Simulation summary

rev-vdW-DF2 gives potassium tetrachloropalladate(II) (space group P4/mmm) (+1.5% biaxial strain in the (001) plane) a cell volume per atom of 29 A^3/atom. As measured, unstrained K2PdCl4 (P4/mmm) has a volume of 28.77 Å³/atom (diffraction). DFT (PBE) predicts that Ir5Sn7 (space group I4mm) (+1.5% uniaxial strain along [001]) has a cell volume per atom of 21 A^3/atom.